Calculated properties

compound; symmetry; system; method; remark; theoretical direct gap E_g,dir [eV]; measured
monoclinic Al₂Ga₂N₃P; No. 8; +3.6% uniaxial strain along [010], other dimensions held; revPBE; doubtful: the gap is so narrow that the bands may be crossed or inverted; 0.073; -
elpasolite Cs2LiYCl6; Fm-3m; -; HSE06@PBE; -; 6.557; band gap = 7.5 eV (estimate from optical spectroscopy)
cubic SrTiO3; Pm-3m; -; DFT (LDA); -; 2.089; smallest direct gap = 3.75 eV (cubic perovskite)
trigonal GaInSSe; No. 156; -; GW (G0W0 from PBE); -; 1.466; -
monoclinic ordered Ga₀.₇₅Al₀.₂₅P; No. 8; +3% biaxial strain in the (001) plane; WC; -; 1.012; -
trigonal YAlO₃; No. 156; at 4 GPa; GW (G0W0 from PBE); -; 4.853; -
tetragonal GaIn₃P₂As₂; No. 115; +3% shear strain between [100] and [001]; DFT-HSE06; doubtful: the step to a band edge, which was taken from another method's bands, may not hold here; 0.497; -
zinc blende ZnS; -; +2.4% biaxial strain in the (001) plane; DFT-PBE; -; 2.027; unstrained ZnS (zincblende, F-43m): band gap = 3.8 eV (direct)
rhombohedral Zn₂PI; No. 160; at 1 GPa; HSE06@PBE; -; 1.866; -
monoclinic Mo₂W₂S₇Se; No. 6; -0.8% biaxial strain in the (001) plane; HSE06@PBE; -; 1.855; -
orthorhombic TiSiO₄; No. 65; -; PW91+U; -; 1.457; -
monoclinic HfSnS₂Se₂; No. 10; -; DFT-HSE06; -; 0.903; -